Within SCAN, AgAlTe2 (silver aluminum telluride) (space group I-42d, No. 122) is found to have a volume of 30.2 Å³ per atom. Experimentally, AgAlTe2 (I-42d) has a volume of 29.31 Å³/atom (diffraction).
LaTi2AlC (space group P4/mmm) was studied in PET-OMat-S (machine-learned potential) (remark: without LO-TO splitting), where its highest zone-center phonon equals 530 cm⁻¹.
CdHgSeTe (space group Pm) (-0.8% uniaxial strain along [001]) was studied in DFT (r2SCAN), where its volume equals 32.1 Å³ per atom.
Ru2NiAl2 (space group I4mm, No. 107) was studied in PET-OMat-S (machine-learned potential), where its volume equals 13.1 Å³ per atom.
Within DFT (PBEsol), Zn2OS (space group I-42d, No. 122) (remark: doubtful) is found to have a static dielectric constant of 10.4.
MgZrN2 (space group R-3m, No. 166) was studied in LC-ωPBE, where its calculated band gap equals 6.90 eV.
Within DFT (LDA), NaIF2 (space group P63/mmc, No. 194) is found to have a volume of 19.2 Å³ per atom.
Within DFT (r2SCAN), CaCoMnGe2 (space group I-4m2, No. 119) (remark: doubtful) is found to have a density of states within about 0.2 eV of the Fermi level of 0.344 states/eV per atom, a spin polarisation near the Fermi level of 10.92 % and a largest spin moment on one atom of 3.481 μB.
Within DFT (PBEsol), CsBiTe2 (space group R-3m, No. 166) is found to have a formation energy of -0.61 eV per atom.
ScInAl2O6 (space group P-3m1, No. 164) was studied in DFT (r2SCAN), where its volume equals 10.6 Å³ per atom.
Within optB88-vdW, Pb2Ge2STe3 (space group R3m) (remark: doubtful: it includes the strain energy of another functional's geometry) is found to have a formation energy of -0.30 eV per atom.
Within hybrid DFT (HSE06), BaCaMg2Au4Sn2 (space group C222, No. 21) is found to have a density of states within about 0.4 eV of the Fermi level of 0.424 states/eV per atom, a highest zone-centre vibration of the computed cell of 229.3 cm⁻¹ and an energy of mixing from BaMgAu2Sn and CaMgAu2Sn in the I-4m2 structure of 8.143 meV/atom.
CaRu2P2 (space group I4/mmm, No. 139) was studied in r2SCAN+rVV10, where its density of states within about 0.2 eV of the Fermi level equals 0.256 states/eV per atom.
Within hybrid DFT (HSE06), Sc2InAl2N5 (space group R-3m) (at 4 GPa) is found to have a calculated smallest direct gap of 2.857 eV.
Within PBEsol+DMFT, Nb2GaP (space group R-3m) (on the lattice of Zr2GaP) is found to have a largest lasting moment of a d shell in the paramagnet of 0.118 μB, a largest instantaneous moment of a d shell of 1.749 μB and a mass enhancement of the quasiparticles of 1.105.
Within PET-OMAD-S+D3(BJ) (machine-learned potential), ordered Mg0.5Hg0.5S (space group R3m, No. 160) is found to have a lowest optical phonon at the zone centre (negative if imaginary) of 38.13 cm⁻¹, a mean lattice thermal conductivity at 300 K of 2.033 W/(m K), a lattice thermal conductivity across the c axis at 300 K of 2.637 W/(m K), a lattice thermal conductivity along the c axis at 300 K of 0.825 W/(m K) and a mean lattice thermal conductivity at 300 K with a single isotope of each element of 2.053 W/(m K).